Simulation summary

Task: estimate the DFT-PBEsol result for Au₂BaMgSi₂ (P3̄m1).
Answer: average DOS within approximately ±0.2 eV of the Fermi level 0.414 states/eV per atom, Hill-averaged shear modulus G_H 40.86 GPa, Young's modulus E in the Hill approximation 104.6 GPa, elastic modulus C11 165.4 GPa, elastic modulus C12 61.22 GPa and elastic modulus C13 48.10 GPa

Task: estimate the SCAN+rVV10 result for Li2BaTe2 (I4/mmm).
Answer: mean atomic volume 28.3 Å3/atom

Q: What does DFT-HSE06 give for Co5Al (Amm2) (remark: doubtful: it relaxed to a cell whose proportions differ from the given one's by over 8%)?
A: The mean atomic volume is 12.3 Å3/atom.

Q: What does vdW-DF3-opt2 give for NTiV (P4/nmm)?
A: The mean atomic volume is 10.9 Å3/atom.

Task: estimate the DFT-PBEsol result for In3P2As (P-3m1).
Answer: average DOS within approximately ±0.2 eV of the Fermi level 0.471 states/eV per atom, Hill-averaged shear modulus G_H 36.62 GPa, Young's modulus E in the Hill approximation 95.26 GPa, elastic modulus C11 127.4 GPa, elastic modulus C12 51.50 GPa and elastic modulus C13 61.26 GPa

Q: What does r2SCAN+D3(BJ) give for AsCaClZn (R3̄m)?
A: The lattice parameter along the a axis is 4.117 Å, the lattice parameter c is 37.48 Å, the mass density is 3.910 g/cm3 and the mean nearest-neighbour distance is 2.618 Å.

Q: What does DFT-PBEsol give for CGeSi₆ (P3m1)?
A: The lowest optical phonon frequency at Γ (imaginary shown as negative) is 62.16 cm^-1.

Q: What does MACE-MPA-0 (machine-learned potential) give for AuCo₂In (P4/mmm)?
A: The bulk modulus is 137 GPa.

Task: estimate the DFT-r2SCAN result for CrCu₂GaO₄ (C2/m).
Answer: mean atomic volume 10.9 Å3/atom

Task: estimate the DFT-PBEsol result for Ba4SbCl5 (Immm) (remark: doubtful).
Answer: orientationally averaged effective hole mass (harmonic average) 0.553 m0

Q: What does DFT-r2SCAN give for Si₃Sn (P3m1) (-1% uniaxial strain along [0001])?
A: The ΔE vs. the undeformed cell is 1.352 meV atom⁻¹ and the axial stress under uniaxial loading (tensile positive) is -1.816 GPa.

Q: What does DFT-HSE06 give for Ba₂Pb₂RhRu (P4̄m2)?
A: The mean atomic volume is 29.8 Å3/atom.

Task: estimate the DFT (LDA) result for MnPb₂ (I4/mcm) (on the lattice of MnSn2).
Answer: magnetization M 0.90 μB per atom

Task: estimate the DFT-PBEsol result for HfFe5 (F-43m) (at 5 GPa).
Answer: mean atomic volume 12.2 Å3/atom

Q: What does PET-OMat-S (machine-learned potential) give for LaMg₆Zr (P4/mmm)?
A: The bulk modulus is 41 GPa.

Q: What does rev-vdW-DF2 give for PtCu2 (Cmcm)?
A: The average DOS within approximately ±0.2 eV of the Fermi level is 0.357 states/eV per atom.

Q: What does DFT-HSE06 give for Au₄In₃Sn (Im3̄m) (remark: doubtful: it includes the strain energy of another functional's geometry)?
A: The formation enthalpy is -0.05 eV/atom.

Q: What does r2SCAN+D3(BJ)-ATM give for I₅K₂Rb₃ (Immm)?
A: The electron effective mass is 0.35 m0.

Task: estimate the PET-OMat-S (machine-learned potential) result for Ba₂LaSe₆Ta (R3̄).
Answer: formation enthalpy -1.52 eV/atom

Task: estimate the DFT-r2SCAN result for BaCuIn₃ (I4̄m2).
Answer: mean atomic volume 27.1 Å3/atom

Q: What does r2SCAN-L give for 2H-tantalum(IV) sulfide (-1.5% uniaxial strain along [1-100])?
A: The average DOS within approximately ±0.2 eV of the Fermi level is 0.784 states/eV per atom.

Q: What does DFT-PBEsol give for MgO₆Sc₂Si (R3)?
A: The elastic modulus C13 is 84.21 GPa, the elastic modulus C33 is 224.1 GPa, the elastic modulus C44 is 94.76 GPa, the VRH Poisson's ratio is 0.263, the speed of sound (longitudinal, polycrystalline) is 8.579 km s⁻¹ and the transverse sound velocity v_t of the polycrystalline aggregate is 4.863 km s⁻¹.

Q: What does r2SCAN+rVV10 give for GaMo₂Ni (F4̄3m) (remark: doubtful: a missing or small moment may come from starting with too little spin, or none)?
A: The average DOS within approximately ±0.2 eV of the Fermi level is 0.879 states/eV per atom and the average Fermi velocity is 2.856 10⁵ m/s.

Task: estimate the r2SCAN+D3(BJ)-ATM result for AsHKNa (P3m1).
Answer: lowest optical phonon frequency at Γ (imaginary shown as negative) 65.58 cm^-1, mean clamped-ion dielectric constant 4.634 and long-wavelength index of refraction (isotropic average) 2.153

Q: What does DFT-HSE06 give for CdAl2S4 (I-4) (on the lattice of CdAl2Se4)?
A: The calculated band-gap energy is 3.25 eV.
As measured, unstrained CdAl2S4 (I-4) has a band gap of 3.94 eV (single crystal, 85 K, transmittance and reflectance).

Task: estimate the DFT-PBEsol result for AlIn₃Sb₄ (Pmm2) (remark: doubtful: the gap is so narrow that the bands may be crossed or inverted).
Answer: calculated band-gap energy 0.05 eV

Task: estimate the PET-OMAD-S (machine-learned potential) result for LaScZn2 (Fm-3m).
Answer: lowest optical phonon frequency at Γ (imaginary shown as negative) 103.6 cm^-1

Task: estimate the PET-OMAD-S (machine-learned potential) result for AsB₂In₅Sb₆ (R3m).
Answer: elastic modulus C44 16.95 GPa, VRH Poisson's ratio 0.327, empirically estimated Vickers hardness 2.993 GPa, speed of sound (longitudinal, polycrystalline) 3.636 km s⁻¹, transverse sound velocity v_t of the polycrystalline aggregate 1.843 km s⁻¹ and elastic-constant Debye temperature T_D 201.4 K

Task: estimate the DFT-r2SCAN result for Mg4AgAl (I422).
Answer: mass density 3.116 g/cm3, mean nearest-neighbour distance 2.815 Å and mean bond length between the Ag site and its 10 nearest neighbours 2.840 Å

Task: estimate the rVV10 result for beryllium acetylide (P4₂/mnm).
Answer: mean atomic volume 10.1 Å3/atom

Task: estimate the DFT (LDA) result for NbSi₂Ta₃ (Fmm2) (remark: doubtful: it includes the strain energy of another functional's geometry).
Answer: formation enthalpy -0.58 eV/atom

Task: estimate the DFT-r2SCAN result for BiF₅Sr (C2/c).
Answer: calculated band-gap energy 5.16 eV